Simulation summary

At the DFT-LDA level, Ba2SeH2 (space group P-3m1, No. 164) shows a volume of 25.6 Å³ per atom.

According to PET-OMat-S (machine-learned potential), SrAg2PbS4 (space group I-42m, No. 121) has a volume of 24.4 Å³ per atom.

At the DFT (PBEsol) level, InGa2Al2P5 (space group I-4m2, No. 119) shows a volume of 21.2 Å³ per atom.

At the vdW-DF-cx level, LaRhP (space group I4_1md, No. 109) shows a volume of 20.3 Å³ per atom.

At the AM05 level, Hf2Mn (space group I4/mmm, No. 139) shows a volume of 17.1 Å³ per atom.

At the rev-vdW-DF2 level, antiperovskite Ca3SnO (space group Pm-3m, No. 221) (-3% uniaxial strain along [111]) shows a volume of 21.9 Å³ per atom. Experimentally, unstrained Ca3SnO (Pm-3m) has a volume of 22.59 Å³/atom (diffraction).

At the HSE06 hybrid DFT level, Au6BSn2 (space group Fm-3m, No. 225) shows a volume of 18.4 Å³ per atom.

At the r2SCAN+D3(BJ) level, tetradymite-type Bi2Se2Te shows a volume of 30.8 Å³ per atom. Measurements on it find a volume of 29.43 Å³/atom (diffraction).